DFT results

formula	symmetry	case	lab value	theory	volume per atom [A^3/atom]
RbN3	P4/mmm	-1.5% biaxial strain in the (100) plane	-	r²SCAN+D3(BJ)	19
ZnTe	-	-	volume 28.22 Å³/atom (diffraction)	PBEsol	28
ordered Ge0.5Si0.5C	P-4m2	+1% biaxial strain in the (100) plane	-	PET-OMat-S+D3(BJ) (machine-learned potential)	11
B2 NiAl	Pm-3m	-	volume 11.96 Å³/atom (diffraction)	PBE	12